Calculated properties

Formula	Space group	Case	Method	Remark	Result	expt.
Pd4AgAu2	C2/c	-	PET-OMat-S (machine-learned potential)	-	V/N 16.3 A^3/atom	-
CsReCl₆	#166	under 1 GPa	LDA	-	magnetic moment per atom 0.25 Bohr magnetons per atom	-
ScTiMn₄	#216	noncoplanar tetrahedral spin state	GGA-PBEsol	-	calculated electronic band gap 0.00 eV	-
C₂H₆Mg	#14	-	vdW-DF3-opt2	-	V/N 8.4 A^3/atom	-
In₂SbAsS₆Se₂	#1	-	r²SCAN	-	directionally averaged hole effective mass (harmonic mean) 0.998 m0	-
Nb₂TaVGe₂	#71	-	GGA-PBEsol	-	electronic density of states near the Fermi level (within about 0.2 eV) 0.634 states/eV per atom; VRH shear modulus G 72.58 GPa; E_VRH 193.6 GPa; Voigt-Reuss-Hill Poisson ratio ν_VRH 0.333; isotropic aggregate V_P 5.442 km s⁻¹; S-wave velocity of the polycrystalline material 2.721 km s⁻¹	-
Sn₂GePb	#122	uniaxially strained by +1.5% along [001], zero transverse strain	LDA	-	electronic density of states near the Fermi level (within about 0.2 eV) 0.127 states/eV per atom	-
ordered Cd₀.₄Hg₀.₄Zn₀.₂Te	#119	-	GGA-PBEsol	doubtful: differences from other cells or methods may come from unequal k-meshes, smearings or other settings	C44 21.05 GPa	-
ordered Mg₀.₂₅Cd₀.₇₅O	#65	Cmmm ordering	HSE	-	V/N 12.2 A^3/atom	-
Ti2CoCu	P4/mmm	on the lattice of Ti2CoAu	optB88-vdW	-	calculated electronic band gap 0.00 eV	-
LuNbO4	P2/c	-	r²SCAN	-	density 7.766 g/cc; mean distance to the closest neighbouring atom 1.961 Å; cell length a 5.057 Å; b-axis length 5.362 Å; lattice parameter c 5.257 Å; cell angle beta (conventional cell) 95.28 °	-
C₁₄H₁₂N₂S₄	#2	under 2 GPa	rVV10	-	calculated smallest valence-to-conduction band gap at the same k-point 0.731 eV	-
ZrAgGe	#129	with the lattice vectors of ZrCuGe	GGA-PBEsol	-	power reflection coefficient at 589 nm 48.15 %; refractive index at a wavelength of 589 nm 3.533; k at 589 nm 2.590; refractive index at a wavelength of 193 nm 2.176; k at 193 nm 1.955	-
MgBe₄SSe₄	#160	-	GGA-PBEsol	-	V/N 18.0 A^3/atom	-
orthorhombic LaInO₃	-	+2.4% (001) biaxial strain, out-of-plane dimension fixed	PET-OMAD-S (machine-learned potential)	-	E(ε) − E(0) 14.63 meV/atom; mean biaxial stress (tension positive) 6.497 GPa	-
kesterite CdCu2GeSe4	I-4	on the lattice of MgCu2GeSe4	SOGGA	-	calculated electronic band gap 0.00 eV	unstrained CdCu2GeSe4 (α, stannite type, I-42m): band gap = 1.2 eV
NaLi₂AcSb₂	#164	-	PET-OMat-S (machine-learned potential)	-	V/N 26.1 A^3/atom	-
ordered MgHf₀.₅Zr₀.₅N₂	#10	-1% biaxial strain parallel to (001)	r²SCAN	-	calculated electronic band gap 1.42 eV	-
Kr	#225	under 2 GPa	GLLB-SC	-	calculated smallest valence-to-conduction band gap at the same k-point 12.06 eV	Kr (solid, Fm-3m) at ambient pressure: band gap = 11.6 eV (single crystal)
TiAl3-type Pd₃In	-	+3% uniaxial strain parallel to [100]	WC	-	electronic density of states near the Fermi level (within about 0.2 eV) 0.403 states/eV per atom; ⟨v_F⟩ 6.388 10⁵ m/s	-
PdS₂	#58	+1.2% biaxial strain parallel to (100)	TM	-	electronic density of states near the Fermi level (within about 0.2 eV) 0.580 states/eV per atom; E(ε) − E(0) 1.771 meV/atom; mean biaxial stress (tension positive) 1.318 GPa	-
Sc₃CoIn	#194	-	PBEsol+DMFT	-	largest long-lived d-shell local moment in the paramagnetic state 0.053 μB; maximum short-time (τ = 0) d-shell moment 1.369 μB; mass enhancement m*/m 1.025	-
Fe3Co	Immm	+3% biaxial strain in the (010) plane	PBEsol+DMFT	-	largest long-lived d-shell local moment in the paramagnetic state 2.265 μB; maximum short-time (τ = 0) d-shell moment 2.605 μB	-
MnFePt₃Ni₃	#12	-	GGA-PBEsol	-	bulk modulus B_0 229 GPa	-
CdInAsS	#160	-	PET-MAD-S 1.6 (machine-learned potential)	-	lowest zone-center optical phonon frequency (negative if imaginary) 40.46 1/cm	-
CsZn₄P₃	#166	-	r²SCAN	-	V/N 21.4 A^3/atom	CsZn4P3 (P4/mmm): volume = 21.56 Å³/atom (200 K, diffraction)
ordered Ga₀.₅Al₀.₅N	#156	P3m1 ordering, 12% unlike pairs	GGA-PBEsol	-	total energy minus that of the P3m1 configuration in which 25% of pairs are unlike -0.825 meV/atom	-
NaCl-type LaN	-	under 6 GPa	HSE	doubtful: the result may have an error that comes from the set-up or the analysis	V/N 17.9 A^3/atom	LaN (Fm-3m) at ambient pressure: volume = 18.50 Å³/atom (diffraction)
Sn₃As₄	#215	under 3 GPa	MACE-MPA-0+D3(BJ) (machine-learned potential)	without LO-TO splitting	top zone-centre optical mode 217 1/cm	-
ordered NaBa₀.₅Sr₀.₅BO₃	#8	+2% biaxial strain parallel to (100)	GGA-PBEsol	doubtful: two programs disagree under PBEsol	directionally averaged hole effective mass (harmonic mean) 2.614 m0	-
W₃Ru₃AgAl	#25	-	r²SCAN	doubtful: the cell is unstable against strain in DFT	bulk modulus B_0 245 GPa	-
LaRe2B2	I4/mmm	-	r²SCAN	-	density 10.29 g/cc; mean distance to the closest neighbouring atom 2.341 Å; cell length a 4.098 Å; lattice parameter c 10.24 Å; ⟨d⟩ from the Re site to its 4 NNs 2.136 Å	-